A substitutional Se impurity at the Sb site (next to 1 Cd and 3 Sn) in CdSnSb<sub>2</sub> (cadmium tin antimonide) (R3m) (substitution level 1/14) was studied in DFT (r2SCAN) (remark: doubtful: it includes the strain energy of another functional's geometry), where its substitutional energy equals -0.04 eV.
Within DFT-PBE, the (100) surface of Au3In (Pmmn) (4.8 Å film) is found to have a mean NN distance of 2.963 Å, a separation of the film's two opposite outermost atomic planes of 2.563 Å and a minimum atomic pair distance r<sub>min</sub> of 2.924 Å.
A neutral Te monovacancy (VTe) (site 1 of 4) in Mo2SSeTe2 (Cm) (relative to the pure elements, supercell of 24 atoms) was studied in rVV10, where its energy of formation equals 2.39 eV.
Within DFT-PBEsol, a film with its surfaces parallel to the (001) planes of intermetallic Nb<sub>3</sub>Au<sub>2</sub> (~8 Å thick, outermost Au replaced by Hg) is found to have a work function of 4.64 eV.
As measured, EuZn2As2 (P-3m1) has a band gap of 1.12 eV (single crystal, 300 K, absorption edge in infrared reflectivity and transmission). EuZn2As2 (P-3m1) was studied in DFT-PBEsol, where its calculated VBM–CBM gap equals 0.00 eV.
The (110) surface plane of rock-salt lithium hydride (12.6-Å-thick slab) was studied in DFT-PBEsol, where its calculated VBM–CBM gap equals 2.69 eV.
Within DFT-PBEsol, a neutral Y monovacancy in YB<sub>6</sub> (yttrium hexaboride) (Pm-3m) (cell size N<sub>atoms</sub> = 28) (remark: doubtful) is found to have a DOS within ~0.4 eV of E<sub>F</sub> of 0.060 states/eV per atom.
Within DFT-PBEsol, intermetallic NiCuAl<sub>3</sub> (P-3m1) is found to have a mean atomic volume of 14.0 Å³/atom.